tetragonal AgSrTeI (P4/nmm); GGA-PBEsol; V/N 30.4 A^3/atom
YMn2P2 (I4/mmm); MACE-MPA-0 (machine-learned potential); V/N 14.3 A^3/atom
trigonal Mo₅WN₃ (P3m1); PET-MAD-S 1.6 (machine-learned potential); V/N 11.9 A^3/atom
PbSrBiSbO6 (F-43m); vdW-DF-cx; V/N 15.7 A^3/atom
hexagonal PdHfSb (P6̄2m); GGA-PBEsol; V/N 19.0 A^3/atom
rhombohedral WY₆O₁₂ (R3̄), -1% uniaxial strain parallel to [0001]; GGA-PBEsol; V/N 13.2 A^3/atom; vs measured: unstrained WY6O12 (R-3): volume = 13.48 Å³/atom (diffraction)
tetragonal BiUTe (P4/nmm), biaxial ε∥ = +2%, (001) plane; rVV10; V/N 32.4 A^3/atom
PbS (Amm2); HSE; V/N 32.5 A^3/atom; vs measured: PbS (Fm-3m): volume = 25.91 Å³/atom (150 K, diffraction)